Calculated properties

Formula; Symmetry; System; Method; WF [eV]; experimental value
Co5BeGa4; P4/mmm; (110) surface; DFT (r2SCAN); 4.9; -
Fe1 Re1 V6(114) surface; I4/mmm; -; DFT (r2SCAN); 4.7; -
Al4 Cu9 Sr1(100) surface; I4/mcm; -; DFT (r2SCAN); 3.5; -
2H-tantalum disulfide(0001) surface; -; -; r2SCAN+D4; 6.0; TaS2 (P63/mmc): work function 5.6 eV
Ir6 W1(123̄0) surface; P6₃/m; -; DFT (r2SCAN); 5.3; -
B4 Ta3(110) surface; Immm; -; DFT (r2SCAN); 4.3; -
C49-titanium disilicide(010) surface; -; -; DFT (PBEsol); 4.2; TiSi2 (Fddd): work function 3.95 eV
Nb12InSi4C6Bi; P-6; (0001) surface; DFT (r2SCAN); 4.5; -
Se1 Te1 W1(001) surface; P2₁/m; -; r2SCAN+rVV10; 4.8; -
Ac1 C2 Ni1(010) surface; Cc; treated as non-magnetic; DFT (r2SCAN); 2.5; -
N2 Pt1 Re1(112̄2) surface; P6₃/mmc; -; DFT (PBEsol); 4.8; -
La1 Mn1 Si1(001) surface; P4/nmm; -; DFT (r2SCAN); 2.4; La1 Mn1 Si1 (P4/nmm): work function 3.2 eV